| Crystal | Symmetry | System | Method | Volume [A^3/atom] | expt. |
|---|---|---|---|---|---|
| cubic W₇Co | No. 229 | - | MACE-MPA-0 (machine-learned potential) | 15.6 | - |
| cubic MnRhCd₂ | No. 225 | - | PBEsol | 16.1 | - |
| tetragonal ScGaAl₂N₄ | No. 111 | (001) plane strained biaxially by -0.8% | PBE | 11.9 | - |
| β-tin Ge | - | - | LDA | 17.9 | Ge (Fd-3m): volume 22.63 Å³/atom (diffraction) |